First-principles data

r²SCAN run on NiTl7OF [P-3m1, no. 164] finished: volume = 24 Å³/atom
r²SCAN run on HoPaO4 [P4/mmm, no. 123] (remark: 4f moments left out) finished: magnetic moment = 0.0 μB/atom
r²SCAN run on Li2MoO3 [C2/m, no. 12] finished: density ρ = 5.00 g/cm3, formation energy with respect to competing phases = 51 meV per atom, cohesion energy = 5.06 eV/atom, Fermi-level density of states = 0.03 per eV per atom [lab value: Li2MoO3 (α, cubic, Fm-3m): density = 4.89 g/cm³ (X-ray density, X-ray diffraction)]
r²SCAN+rVV10 run on BiAuSCl2 [Cmcm, no. 63] finished: magnetic moment = 0.0 μB/atom
HSE run on CuBS2 [P3m1, no. 156] finished: calculated band gap = 0.8 eV [lab value: CuBS2 (I-42d): optical gap = 3.61 eV (at an unstated temperature, by diffuse reflectance, on a powder)]
r²SCAN run on SrLa2O3(O2) [P63/mmc] finished: density ρ = 5.67 g/cm3, formation energy with respect to competing phases = 111 meV per atom, cohesion energy = 5.97 eV/atom
GGA-PBEsol run on Cs3CoS3 [C2/m, no. 12] finished: magnetic moment = 0.0 μB/atom
r²SCANh run on Lu2SeF4 [R-3m] finished: calculated band gap = 4.7 eV
r²SCAN run on Rb3GdO3 [P213, no. 198] finished: volume = 22 Å³/atom
r²SCAN+rVV10 run on Rb2Ti2O5 [C2/m, no. 12] finished: rigidity modulus = 35.2 GPa, Young's modulus E = 90.4 GPa
r²SCAN+rVV10 run on Li2GeF6 [P-31m, no. 162] finished: density ρ = 3.37 g/cm3, formation energy with respect to competing phases = 77 meV per atom, cohesion energy = 4.33 eV/atom
GGA-PBE run on Li5OBr3 [Imm2, no. 44] finished: density ρ = 2.91 g/cm3, formation energy with respect to competing phases = 32 meV per atom, cohesion energy = 3.33 eV/atom
r²SCAN+U run on LaCoO3 [Cm] finished: heat of formation = -2.3 eV/atom [lab value: LaCoO3 (R-3c): formation enthalpy = -1232 kJ/mol (powder, 298.15 K, acid solution calorimetry)]
r²SCAN run on Ho3Mg3PdIn2H3 [P-62m, no. 189] finished: volume = 18 Å³/atom
r²SCAN run on ordered Na0.5Li0.5SbO2 [P-1, no. 2] finished: formation energy with respect to competing phases = 40 meV per atom
r²SCAN run on Gd2MgPd2 [P4/mbm, no. 127] finished: rigidity modulus = 26 GPa, Young's modulus E = 70 GPa
r²SCAN+rVV10 run on CaBiO2Cl [P4mm] finished: heat of formation = -2.2 eV/atom
r²SCAN run on BaLu2ZnO5 [Immm] finished: electronic part of the relative permittivity at the r²SCAN level = 4.23
HSE run on Cu3ScS3 [C2/m] finished: calculated minimum direct band gap = 1.53 eV [lab value: Cu3ScS3 (trigonal, P-3): band gap = 1.86 eV (thermal gap from conductivity)]
GGA-PBE run on ZrPt4 [I4/m, no. 87] finished: rigidity modulus = 68 GPa, Young's modulus E = 185 GPa
r²SCAN+rVV10 run on Cs2NaSbF6 [P4/nmm, no. 129] finished: magnetic moment = 0.0 μB/atom
HSE run on CuO [P42/m] finished: HSE06 band gap = 2.08 eV
GW (G0W0 from r²SCAN) run on Na3ThCl7 [P63mc, no. 186], start: r²SCAN finished: calculated band gap = 7.4 eV
an optimally tuned hybrid (PBE-based) run on M'-LuTaO4 [P2/c] finished: optimally tuned αSR = 25.8 %, position variance ⟨r²⟩ − ⟨r⟩² of the tuning Wannier function = 1.10 Å²
r²SCAN run on MnAsO4 [P21/c, no. 14] finished: maximum on-site magnetic moment = 3.26 Bohr magnetons, saturation magnetization = 0.00 T, energy change from FM to the most stable non-FM ordering = -6.6 meV per magnetic atom
r²SCAN run on Sr3Pd2 [P-3m1, no. 164] finished: heat of formation = -0.5 eV/atom
r²SCAN run on HfOSe [P4/nmm] finished: calculated band gap = 1.4 eV
r²SCAN+U run on Mn3Cr3O8 [C2/m, no. 12] finished: volume = 11 Å³/atom
r²SCAN run on Sc2Os3Al [P63/mmc, no. 194] finished: density ρ = 11.55 g/cm3, cohesion energy = 6.49 eV/atom, Fermi-level density of states = 0.87 per eV per atom
GGA-PBE run on KClO4 [I41/a, no. 88], NM calculation finished: volume = 16 Å³/atom [lab value: KClO4 (Pnma): volume = 14.80 Å³/atom (120 K, diffraction)]
r²SCAN+U run on DyFe15O24 [R3m, no. 160] finished: volume = 11 Å³/atom
r²SCAN run on EuIr3P [P4/nmm] finished: density ρ = 14.84 g/cm3, formation energy with respect to competing phases = 49 meV per atom, cohesion energy = 6.07 eV/atom, Fermi-level density of states = 0.79 per eV per atom